First-principles data

AgCuZnAl (P4mm) by GGA-PBEsol → elastic modulus C13 117.5 GPa, elastic modulus C33 127.0 GPa, elastic modulus C44 80.53 GPa, direction-averaged Drude plasma frequency 7.363 eV, in-plane Drude plasma frequency 7.722 eV, free-carrier plasma energy in the c direction 6.588 eV
face-centered cubic palladium by r²SCAN → atomic volume 14.9 Å3/atom; vs experimental value: volume = 14.71 Å³/atom (diffraction)